## Ga2 Ru1 (Fddd), In atom occupying a Ga lattice site (In_Ga), 1/32 substitution
DFT-HSE06 results
calculated widest gap in the density of states around EF: 0.548 eV
calculated electronic gap between occupied and empty levels: 0.548 eV
expt.: undoped Ga2 Ru1 (Fddd): optical gap = 0.85 eV (298 K)

## Cs1 F6 Rb1 Te1 (P3), neutral F vacancy defect (v_F) (2-fold site), supercell size: 27 atoms
DFT-HSE06 results
calculated widest gap in the density of states around EF: 2.329 eV
calculated electronic gap between occupied and empty levels: 2.329 eV
net μ_spin per cell: 1 μ_B
largest local magnetic moment (spin contribution): 0.235 μ_B

## B1 Ga4 In1 P6 (P1), Cd atom occupying a Ga lattice site (Cd_Ga) (site 1 of 4), 1/8 substitution
DFT-r2SCAN results
calculated widest gap in the density of states around EF: 0.632 eV
calculated electronic gap between occupied and empty levels: 0.000 eV

## Hg1 Pb7 Te8 (Pmmm)
DFT-HSE06 results
calculated widest gap in the density of states around EF: 0.425 eV
calculated electronic gap between occupied and empty levels: 0.425 eV

## MgZn4O5 (Immm), Cd substituting for Zn (site 1 of 2), 1 in 20
DFT-HSE06 results
calculated widest gap in the density of states around EF: 2.927 eV
calculated electronic gap between occupied and empty levels: 2.927 eV
expt.: Mg0.2Zn0.8O (wurtzite, P63mc): band gap = 3.58 eV (film, 300 K, UV-Vis transmittance and reflectance)

## monoclinic aluminium niobate, Hf atom occupying an Al lattice site (Hf_Al), x_Hf = 25%
DFT-r2SCAN results
calculated widest gap in the density of states around EF: 3.477 eV
calculated electronic gap between occupied and empty levels: 0.085 eV

## CaAl2O4 (P21/m)
DFT-r2SCAN results
calculated widest gap in the density of states around EF: 5.701 eV
calculated electronic gap between occupied and empty levels: 5.701 eV

## Ca1 Ge1 Sr1 (P31m), Zr atom occupying a Sr lattice site (Zr_Sr), 1/9 substitution
HISS results
calculated widest gap in the density of states around EF: 0.312 eV
calculated electronic gap between occupied and empty levels: 0.312 eV
net μ_spin per cell: 2 μ_B
largest local magnetic moment (spin contribution): 1.105 μ_B

## cubic barium tin oxide (Pm-3m)
mTASK results
calculated widest gap in the density of states around EF: 2.336 eV
calculated electronic gap between occupied and empty levels: 2.336 eV
expt.: band gap = 3.1 eV (perovskite)

## In4 N1 P3 (Pmm2), neutral P on the In site (P_In) (next to 1 N), supercell size: 32 atoms
DFT-HSE06 results
calculated widest gap in the density of states around EF: 0.576 eV
calculated electronic gap between occupied and empty levels: 0.576 eV

## Ba7 O1 Sb4 (C2/m), neutral Sb vacancy defect (v_Sb) (7-fold site), supercell size: 36 atoms
DFT-r2SCAN results
calculated widest gap in the density of states around EF: 0.638 eV
calculated electronic gap between occupied and empty levels: 0.069 eV

## indium monotelluride, neutral In vacancy defect (v_In) in a sheet, supercell size: 36 atoms
DFT-HSE06 results
calculated widest gap in the density of states around EF: 1.240 eV
net μ_spin per cell: 1 μ_B
largest local magnetic moment (spin contribution): 0.081 μ_B

## HfPt4S4Se6 (C2/m)
HSE06+D3(BJ) results
calculated widest gap in the density of states around EF: 0.793 eV
calculated electronic gap between occupied and empty levels: 0.793 eV

## alpha-As2Te3 (C2/m), Ag substituting for As (6-fold site), 1 in 12
optB88-vdW results
calculated widest gap in the density of states around EF: 0.264 eV
calculated electronic gap between occupied and empty levels: 0.000 eV
expt.: undoped As2Te3 (monoclinic, C2/m): band gap = 1.0 eV (0 K)

## orthorhombic yttrium orthoaluminate, W atom occupying an Al lattice site (W_Al), 1/8 substitution
DFT-HSE06 results
calculated widest gap in the density of states around EF: 3.372 eV
calculated electronic gap between occupied and empty levels: 2.801 eV
net μ_spin per cell: 3 μ_B

## Ga1 In1 Se3 Te1 Zn1 (P1)
RS-DDH results
calculated widest gap in the density of states around EF: 1.969 eV
calculated electronic gap between occupied and empty levels: 1.969 eV

## ordered In₀.₅Ga₀.₅Se₀.₅Te₀.₅, I atom occupying a Se lattice site (I_Se) in a sheet, 1/9 substitution
DFT-HSE06 results
calculated widest gap in the density of states around EF: 1.110 eV
net μ_spin per cell: 1 μ_B
largest local magnetic moment (spin contribution): 0.055 μ_B

## Ga1 O2 Tl1 (Ima2)
DFT-PBEsol results
calculated widest gap in the density of states around EF: 2.148 eV
calculated electronic gap between occupied and empty levels: 2.148 eV

## Mg2Cd2S3Se (R3m)
DFT-HSE06 results
calculated widest gap in the density of states around EF: 2.260 eV
calculated electronic gap between occupied and empty levels: 2.260 eV

## Al2 As1 B1 P2 (I-4m2)
DFT-PBEsol results
calculated widest gap in the density of states around EF: 0.564 eV
calculated electronic gap between occupied and empty levels: 0.564 eV

## chalcopyrite copper aluminum telluride, Ag atom occupying an Al lattice site (Ag_Al), x_Ag = 10%
DFT-HSE06 results
remark: doubtful: the k-mesh, or the interpolation on it, may be too coarse
calculated widest gap in the density of states around EF: 1.870 eV
expt.: undoped CuAlTe2 (I-42d): band gap = 2.06 eV

## Cd1 Se3 Te4 Zn6 (Cm)
B1WC results
calculated widest gap in the density of states around EF: 0.979 eV
calculated electronic gap between occupied and empty levels: 0.979 eV

## Si7CGe6 (R3), B substituting for Si (site 2 of 3), 1 in 14
LMBJ results
calculated widest gap in the density of states around EF: 0.914 eV
calculated electronic gap between occupied and empty levels: 0.000 eV

## Al1 B3 N4 (P-43m), neutral N vacancy defect (v_N), supercell size: 64 atoms
DFT-HSE06 results
calculated widest gap in the density of states around EF: 2.653 eV
calculated electronic gap between occupied and empty levels: 0.000 eV
net μ_spin per cell: 1 μ_B
largest local magnetic moment (spin contribution): 0.128 μ_B

## Ruddlesden-Popper barium orthostannate (I4/mmm)
PBEsol0 results
calculated widest gap in the density of states around EF: 5.355 eV
calculated electronic gap between occupied and empty levels: 5.355 eV

## cubic indium(III) nitride, Ru atom occupying an In lattice site (Ru_In), 1/16 substitution
DFT-HSE06 results
calculated widest gap in the density of states around EF: 0.803 eV
calculated electronic gap between occupied and empty levels: 0.000 eV
expt.: undoped InN (zincblende, F-43m): band gap = 0.61 eV (direct)

## ordered Mg₁.₅Cd₀.₅SnO₄ (C2/m), In atom occupying a Sn lattice site (In_Sn), 1/4 substitution
HISS results
calculated widest gap in the density of states around EF: 2.805 eV
calculated electronic gap between occupied and empty levels: 0.994 eV
net μ_spin per cell: 1 μ_B
largest local magnetic moment (spin contribution): 0.256 μ_B

## LiOsCl6 (C2/m), neutral Li-on-Os antisite, 32-atom cell
DFT-HSE06 results
calculated widest gap in the density of states around EF: 1.770 eV
calculated electronic gap between occupied and empty levels: 1.770 eV
net μ_spin per cell: 1 μ_B
largest local magnetic moment (spin contribution): 1.874 μ_B

## ordered Ga₀.₈Al₀.₂P₀.₄As₀.₆ (P1), neutral Ga vacancy defect (v_Ga) (site 3 of 4), supercell size: 30 atoms
DFT-r2SCAN results
remark: doubtful: the moment doesn't fit the electron count, so bands are partly filled on this k-mesh
calculated widest gap in the density of states around EF: 1.255 eV
calculated electronic gap between occupied and empty levels: 0.000 eV

## CdZnTe2 (R3m), Bi substituting for Cd, 1 in 7
DFT-HSE06 results
calculated widest gap in the density of states around EF: 1.569 eV
calculated electronic gap between occupied and empty levels: 0.000 eV

## Ag1 C2 K1 (P4/mmm), neutral Ag vacancy defect (v_Ag), supercell size: 32 atoms
DFT-PBEsol results
calculated widest gap in the density of states around EF: 2.150 eV
calculated electronic gap between occupied and empty levels: 0.029 eV

## sodium thiocarbonate (C2/c)
DFT-r2SCAN results
calculated widest gap in the density of states around EF: 1.466 eV
calculated electronic gap between occupied and empty levels: 1.466 eV